First-principles data

Formula, Symmetry, Case, expt., Functional, Remark, Result
RbSnCl3(100) slab, "P2_1/m, No. 11", film thickness 16.5 Å, -, HSE06, -, mean nearest-neighbor separation 2.669 angstrom; vertical distance between the film's topmost and bottommost nuclei 15.15 angstrom; minimum atomic pair distance r_min 2.473 angstrom
BaRh2Zn(11-20) slab, "R-3m, No. 166", film thickness 6.6 Å, -, r²SCAN, -, DOS near EF (about ±0.2 eV) 0.854 states/eV per atom
stannite Cu2HgGeS4, -, "Si substitutional on Hg (Si_Hg), substituted fraction x = 1/4", -, HSE06, -, calculated highest occupied to lowest unoccupied eigenvalue gap 0.000 eV; maximum spin magnetic moment on a single atom 0.000 μ_B
MgInSnBi, P4mm, "(110) surface, 9.7 Å film", -, r²SCAN, doubtful, DOS near EF (about ±0.2 eV) 0.349 states/eV per atom
TiPt6Ga, "P4/mmm, No. 123", "Au substitutional on Pt (Au_Pt) (next to 2 Ga, 8 Pt and 2 Ti), substituted fraction x = 1/24", -, HSE06, -, DOS near EF (about ±0.4 eV) 0.352 states/eV per atom
RhPt2(001) slab, "I4_1/amd, No. 141", film thickness 5.8 Å, -, WC, doubtful: it includes the strain energy of another functional's geometry, surface energy γ 2.53 J m-2
thortveitite (Sc2Si2O7), C2/m, "Zn substituting for Si, 1 in 8", -, LDA, doubtful: it includes the strain energy of another functional's geometry, substitution energy 9.61 eV
VMn2Co, "Fm-3m, No. 225", -, -, MACE-MPA-0 (machine-learned potential), -, K0 96 GPa
Ti4Nb4Zn(100) slab, "I4/mmm, No. 139", film thickness 9.4 Å, -, r²SCAN, -, DOS near EF (about ±0.2 eV) 1.244 states/eV per atom
CaPtZn2, R3m, -, -, PBEsol, without LO-TO splitting, highest Γ-point phonon frequency 237 1/cm
HfPt3S3Se5, "Cm, No. 8", "neutral Se vacancy (V_Se) (site 2 of 5), 24-atom host supercell", -, r²SCAN+D3(BJ)-ATM, -, calculated largest energy gap near the Fermi level 0.458 eV; calculated highest occupied to lowest unoccupied eigenvalue gap 0.000 eV
Mg5Au3, "P6_3/mcm, No. 193", "Li substitutional on Mg (Li_Mg) (8-fold site), substituted fraction x = 1/20", -, LDA, doubtful, DOS near EF (about ±0.4 eV) 0.312 states/eV per atom
ordered GaSb0.875P0.125, "P3m1, No. 156", -, -, HSE06, -, GaP–GaSb mixing energy (P63mc endmembers as reference) 24.59 meV per atom
orthorhombic AgAlO2, -, -, band gap = 2.95 eV (powder), HSE12, -, calculated largest energy gap near the Fermi level 2.868 eV; calculated highest occupied to lowest unoccupied eigenvalue gap 2.868 eV
PbSnO3, "P4mm, No. 99", -, PbSnO3 (phase not stated): density = 8.1 g/cm³, PBEsol, -, a 4.078 angstrom; crystal density 9.034 g/cm^3; mean nearest-neighbor separation 2.137 angstrom; average nearest-neighbor distance around Sn (CN = 5) 2.045 angstrom
Sr2CuP2O8, C2/m, "(001) surface, 6.3 Å film", -, r²SCAN, not the ground state, maximum spin magnetic moment on a single atom 0.692 μ_B